Calculated properties

Calculations on Cu$_2$HgGeTeS$_3$ (Cm) with HSE06 yield a calculated minimum direct band gap of 0.91 eV, a mass density of 5.84 g/cm3 and an energy above the convex hull of competing phases of 61 meV per atom.
With r2SCAN+U (on a learned potential's structures, which DFT didn't relax again where its forces were small, with any size correction from that potential's own relaxations), we obtain for FeCrTeO$_6$ (P4$_2$nm) (ion: Li, by: interstitial, directions: 1) an interstitial Li migration barrier along the lowest-energy path of 0.663 eV.
With r2SCAN, we obtain for the PrPt$_3$B (110) surface (P4mm) a workfunction of 3.80 eV.
Calculations on LiPd$_2$Al (Fm$\bar{3}$m) with r2SCAN yield a mass density of 7.66 g/cm3, an energy above the convex hull of competing phases of -40 meV per atom, an E$_{coh}$ of 4.15 eV/atom and a DOS at E$_F$ of 0.42 per eV per atom.
With r2SCAN+rVV10, we obtain for the GeI$_2$Cl (010) surface (C2/m) a surface energy γ of 0.10 J m-2.
With PBEsol, we obtain for the HfPtGe (112) surface (Pnma) a workfunction of 4.50 eV.
Calculations on Al$_2$Sn(BO$_3$)$_2$F$_2$ (I4$_1$/amd) with HSE06 yield a formation energy of -2.78 eV/atom.
With r2SCAN, we obtain for the (001) surface of Sc5Te (P4/mmm) a surface energy γ of 0.53 J m-2.
With r2SCAN, we obtain for La$_2$Ni$_3$Ge (P$\bar{6}$m2) a mass density of 7.24 g/cm3, an energy above the convex hull of competing phases of 30 meV per atom, an E$_{coh}$ of 4.77 eV/atom and a DOS at E$_F$ of 0.50 per eV per atom.
With r2SCAN, we obtain for the (100) surface of Ca4GeN4 (P21/c) a surface energy γ of 1.18 J m-2.
With r2SCAN, we obtain for the Fe$_4$Ni$_5$ (301) surface (I4/mmm) a workfunction of 4.92 eV.
With r2SCAN, we obtain for the Pr$_3$Cu$_4$Sn$_4$ (121) surface (Immm) (slab: large) a r²SCAN adsorption energy of H of -0.578 eV.
With r2SCAN+rVV10, we obtain for the Cs$_4$BaI$_6$ (13$\bar{4}$1) surface (R$\bar{3}$c) a surface energy γ of 0.22 J m-2.
Calculations on the Tl$_8$Ti$_8$W$_7$SeO$_{40}$F$_8$ (100) surface (C2) with r2SCAN yield a surface energy γ of 0.71 J m-2.
With HSE06, we obtain for Ba$_3$Y$_2$F$_{12}$ (P4/mbm) a calculated minimum direct band gap of 9.40 eV and a calculated E$_g$ (with SOC) of 9.39 eV.
With LDA, we obtain for Th$_5$Pd$_2$ (C2/c) a K$_0$ of 83 GPa.
With r2SCAN with the RPA's correction, we obtain for V$_\text{Pt}^{×}$ in L12 Pt$_3$Sn (Pm$\bar{3}$m) a RPA-corrected E$_f$(V_Pt) of 0.97 eV.
With r2SCAN, we obtain for brannerite-type MgV$_2$O$_6$ (C2/m) an electron polaron level depth (E$_{CBM}$ − ε$_{pol}$) of 1.15 eV, an E$_{ST}$ (electron) of 0.42 eV and a self-trapping energy of a metal- or metalloid-centered electron polaron of 0.42 eV.
Experiment gives KCrO2 (R-3m) a volume of 11.97 Å³/atom (diffraction). Calculations on KCrO$_2$ (P6$_3$/mmc) with r2SCAN yield a mean atomic volume of 11.9 A^3/atom.
With the study of adsorption in HSE06 (starting from r2SCAN's structures), we obtain for the Zr$_2$CuGe$_4$ (171) surface (Cmcm) a ΔE$_{ads}$(OH) at the HSE06 level of -1.26 eV.
Calculations on Sb(BF$_4$)F$_4$ (P2$_1$/c) with r2SCAN+rVV10 yield a modulus of rigidity of 7 GPa and a Young modulus of 18 GPa.
With r2SCAN, we obtain for B$_\text{i}$ in La$_2$AgIn$_8$ (P4/mmm) a binding energy E$_b$ of one inserted B atom of -1.93 eV, a ΔV$_{rel}$(B_i) of 3.4 Å3 and a net cell magnetic moment change ΔM for one added B atom of 0.00 Bohr magnetons.
With PBEsol, we obtain for the A15 Nb$_3$Pt (100) surface (Pm$\bar{3}$n) a surface energy γ of 2.65 J m-2.
With r2SCAN, we obtain for CrZr$_{15}$O$_{32}$ (P1) a mean atomic volume of 11.1 A^3/atom.